At the r2SCAN level, ClRhS (F-43m, No. 216) (temperature: 300) shows a κ_L along the highest-κ direction at 300 K (r2SCAN, BTE) of 11.36 W/m-K, a κ_lat along the lowest-conductivity axis (T = 300 K, BTE, r²SCAN) of 11.36 W/m-K, a ratio of maximum to minimum directional lattice thermal conductivity at 300 K from the Boltzmann transport equation with the r2SCAN functional of 1.00, an isotropic average of the lattice thermal conductivity tensor at 300 K without isotopic disorder (phonon Boltzmann equation, r2SCAN meta-GGA) of 11.45 W/m-K, an average frequency-normalised phonon linewidth at 300 K (Boltzmann transport, r2SCAN) of 0.7 % and a coherence fraction κ_C/(κ_P + κ_C) at 300 K from r2SCAN BTE calculations of 2 %. According to r2SCAN, AuCrGeS4 (P2/m) has a conduction-band effective mass of 0.97 m_0. At the r²SCAN+rVV10 level, BiCl2F2Rb (Cmcm, No. 63) shows an atomic volume of 22.7 Å^3/atom. According to phonons alone in PBEsol, at 300 K, ReRuTa2 (Fm-3m, No. 225) has an electron λ_mfp(300 K) of 4.3 nm. According to TASK, Be2F5Rb (C2, No. 5) has a computed E_g of 11.38 eV. At the r2SCAN level, AgAsO5Th3 (P4/nmm, No. 129) shows an atomic volume of 16.1 Å^3/atom. According to HSE06, N2Sr2Zn (I4/mmm, No. 139) has an assured HSE06 electron DOS effective mass of 0.40 m_0, a hole Fermi surface complexity factor (HSE06) of 2.7, a valence-band DOS effective mass m_d* from HSE06 of 2.10 m_0, a m_h* in the lightest direction (HSE06) of 0.72 m_0, a minimum vertical separation between the two highest valence bands near the VBM (HSE06) of 0.04 eV and an assured valence-band Fermi surface complexity factor N_v*K* from HSE06 of 2.7. According to r2SCAN, HgIrLu2 (P4/mmm, No. 123) has an atomic volume of 21.1 Å^3/atom. At the at 0 K, r²SCAN+rVV10 level, BiCdO2I (I4mm) shows a maximum r_ij^S of 5.10 pm/V, a maximum clamped electro-optic figure of merit n³r of 70.9 pm/V and a n³r^S/ε in the optimum orientation (ε ∥ applied field) of 4.99 pm/V. At the PBEsol with the coupling to phonons level, BaCu2P2 (I4/mmm) shows a Sommerfeld coefficient of 8.62 mJ/(mol K²). At the r²SCAN+rVV10 level, KLa3N2O2 (Cm, No. 8) shows a computed minimum direct band gap of 1.40 eV. At the r2SCAN level, CaGe2In6 (P4/mmm, No. 123) (NM calculation) shows an atomic volume of 25.5 Å^3/atom. According to HSE06, sulvanite Cu3S4V (P-43m, No. 215) has a Heyd–Scuseria–Ernzerhof (HSE06) energy gap E_g of 2.03 eV. As measured, it has an optical gap of 1.3 eV (at an unstated temperature, by infrared absorption). At the evGW0 from PBE level, IPZn2 (P-4m2, No. 115) shows a smallest direct gap from eigenvalue self-consistent GW0 of 2.74 eV. At the r2SCAN level, Mg4NaO12V3 (I-42d, No. 122) shows a computed E_g of 3.69 eV. At the r²SCAN+rVV10 level, RhNbTe2 (Cmce) shows an atomic volume of 23.9 Å^3/atom. According to r²SCAN+rVV10, CaPoI (P4/nmm) has a formation energy of -1.35 eV atom⁻¹. According to r²SCAN+rVV10, AgI (P3m1) has an atomic volume of 31.5 Å^3/atom. In experiments on AgI (P6mm), the volume is 34.45 Å³/atom (diffraction). At the r2SCAN level, O2SrTl2 (R-3m, No. 166) shows an atomic volume of 21.3 Å^3/atom. According to r²SCAN+rVV10, Cs2K8U5O20 (I4/m) has a net magnetization of 0.00 μB/atom. According to PBEsol, Cl6CuHoSn (R3, No. 146) has a D_calc of 3.84 g/cm³. At the Boltzmann equation in r²SCAN level, half-Heusler LuPtSb shows an orientationally averaged κ_lat at 300 K from r2SCAN of 7.9 W/m-K. At the r2SCAN level, LiSbS2 (Fd-3m) shows a formation energy of -0.73 eV atom⁻¹. At the r2SCAN level, Ge4Ir4La3 (I-43m, No. 217) shows an atomic volume of 20.7 Å^3/atom. According to PBEsol, quasi-harmonic to first order, As4Ga5Si11 (P-4m2, No. 115) has an average linear thermal expansion coefficient at 300 K (PBEsol) of 3.4 ppm/K, a DFT-PBEsol average linear TEC in the range 300–1000 K of 4.3 ppm/K, an average Grüneisen parameter at 300 K (PBEsol) of 0.48 and a thermal pressure coefficient αK_T at 300 K (PBEsol) of 0.81 MPa/K. At the isotropic Eliashberg theory in PBEsol level, WP (I41md) shows a superconducting critical temperature T_c from the isotropic Eliashberg equations of 3.6 K. As measured, WP (Pnma) has a superconducting temperature of 0.84 K (by electrical resistivity, on a single crystal). According to anisotropic Eliashberg theory in PBEsol, CoSn3Sr (I4mm, No. 107) has an anisotropic Eliashberg T_c of 0.0 K. At the r2SCAN level, CuLiS4 (P21/c, No. 14) shows a width of the transparency window above the lowest plasmon of 0.00 eV, a spectral width of the hyperbolic region of 0.00 eV, a chroma √(a*² + b*²) of 26, a L* of 39, a redness (a*) of 24 and a b* value of -11. According to r2SCAN, N2SiSr (Cmce, No. 64) has a net magnetization of 0.00 μB/atom. According to PBE, Sc3P (Pnma) has a net transport spin polarization along the majority-spin direction of 0.0 %. According to r2SCAN, Hf3Mo3Sb2Si (P-62m, No. 189) has a formation energy of -0.52 eV atom⁻¹. According to RPBE, BaIr2P2 (I4/mmm) (compare: structure) has a volume V from the Hammer–Hansen–Nørskov functional (RPBE) of 20.66 Å^3/atom and an energy of formation E_f at the RPBE level of -0.826 eV atom⁻¹. When BaIr2P2 (I4/mmm) is measured, the volume is 19.58 Å³/atom (diffraction).